Computed values

- LaGa$_2$ intermetallic (#227): DFT-r2SCAN Poisson's ratio (Voigt–Reuss–Hill average) 0.251, polycrystalline longitudinal elastic wave velocity v$_l$ 4.229 km/s, transverse elastic wave velocity in the polycrystal 2.438 km/s, Debye temperature (elastic) 289.2 K
- HfCo$_5$ intermetallic (#216): PET-OMat-S (machine-learned potential) polycrystalline longitudinal elastic wave velocity v$_l$ 4.882 km/s, transverse elastic wave velocity in the polycrystal 2.448 km/s, Debye temperature (elastic) 351.5 K
- Rb$_2$LiAlH$_6$ (rubidium lithium aluminum hydride) (#225): DFT-PBEsol heat of formation -0.3 eV atom⁻¹
- ScCo2Sn (Fm-3m): DFT-HSE06 near-Fermi-level density of states (DOS, window half-width ≈ 0.4 eV) 0.612 states/eV per atom, spin polarization near the Fermi level -51.16 %, maximum spin magnetic moment on a single atom 1.519 μB [expt.: ordered moment = 0.55 μB (for Co, magnetization at 5 K)]
- GeTe (Pmma): DFT (LDA) atomic volume 32 Å³ per atom [expt.: GeTe (Fm-3m): volume = 26.81 Å³/atom (diffraction)]
- ε-Fe2N-type CW$_2$, -1% biaxial strain in the (11-20) plane: MACE-MPA-0 (machine-learned potential) E$_{strained}$ − E$_{unstrained}$ 4.353 meV/atom, half-trace of the in-plane stress tensor (compression negative) -5.548 GPa
- YNi3Si2 (P6/mmm), on the lattice of YRh3Si2: AM05 near-Fermi-level density of states (DOS, window half-width ≈ 0.2 eV) 0.748 states/eV per atom, maximum spin magnetic moment on a single atom 0.000 μB
- ordered ScAs$_{0.5}$Sb$_{0.5}$ (#166): TM atomic volume 22 Å³ per atom
- GaAlP2 (Cm): DFT-r2SCAN (remark: doubtful) average electron effective mass 0.32 mₑ
- YScO$_4$ (yttrium scandium oxide) (#8), -0.5% biaxial strain in the (001) plane: DFT-r2SCAN atomic volume 12 Å³ per atom
- CHf$_2$Mn$_2$Si$_2$ (#139), spins alternating (001) planes: DFT-PBEsol lattice parameter along the a axis 3.747 Å, lattice constant c 13.28 Å, ρ 9.530 g/cc, average nearest-neighbor distance 2.164 Å
- Co$_3$C (cobalt carbide) (#167): DFT-r2SCAN near-Fermi-level density of states (DOS, window half-width ≈ 0.2 eV) 0.711 states/eV per atom, spin polarization near the Fermi level -69.88 %, maximum spin magnetic moment on a single atom 1.348 μB